Simulation summary

formula  space group  case  theory  remark  electron affinity [eV]  experiment
MgSn3O4  I4mm  sheet, 1 layer  PBEsol+D3  doubtful  1.54  -
BN  P-6m2  freestanding sheet, layer number N = 1  HSE06@PBE  -  0.99  BN (cubic, F-43m): electron affinity -0.3 eV
GeSi4C  P3m1  (11-20) surface, 3.6 Å film  r²SCAN  -  4.40  -
2H-WS2  P63/mmc  sheet, 2 layers  PBE0@PBE  -  3.30  WS2 (R3m): electron affinity 3.62 eV (film, 1 layer, inverse photoemission with UPS)
CrBr3  R-3  sheet, 3 layers  PBE  -  4.70  -
GaAs  -  slab model of the (110) surface, thickness ~10 Å, Sb replacing the outermost As atoms  r²SCAN  -  4.08  -
GaBAl2As2Sb2  Cm  (010) facet, 10.0-Å-thick slab  LDA  -  4.50  -
CdPbSTe  R3m  (11-20) surface, 6.3 Å film  LDA  -  3.37  -
Na2InGa3O6  -  freestanding sheet  HSEsol  doubtful  3.46  -
MoSe2  -  freestanding sheet  PBEsol  -  3.93  -
Ba2HfO4  I4/mmm  (001) facet, 20.3-Å-thick slab  HSE06@PBE  -  0.83  -
KTlBr2  P-3m1  (11-20) facet, 6.8-Å-thick slab  PBEsol  -  2.53  -
Li4BaP2  I41/amd  (110) surface, 6.6 Å film  PBEsol  -  2.18  -
BiSb3Se3Te3  Pm  freestanding sheet, layer number N = 1  HSE06@PBE  doubtful  4.08  -
GeSi3H  -  freestanding sheet  PBEsol  -  3.90  -
HfGeO4  Cmmm  (100) facet, 13.0-Å-thick slab  HSE06@PBE  -  6.38  -
ordered InTe0.5S0.5  -  freestanding sheet  r2SCAN+D3(BJ)  doubtful  4.07  -
Ca2PbO4  Pbam  (010) facet, 9.9-Å-thick slab  PBE+D3  -  3.44  -
ordered GaP0.4As0.6  R3m  (11-20) facet, 8.0-Å-thick slab  r²SCAN  -  3.96  -
KCu3S2  C2/m  (100) facet, 13.2-Å-thick slab  PBEsol  -  3.17  -
ordered GeS0.5Se0.5  -  freestanding sheet  LDA  -  3.67  -
La2SO6  C2/c  (001) facet, 16.1-Å-thick slab  LDA  -  1.08  -
ZrO2  -  (010) film, about 10 Å thick, with Se for the outermost O  r²SCAN  -  4.62  -
Sn2GeS2Se4  Cm  sheet, 2 layers  LDA  doubtful  5.48  -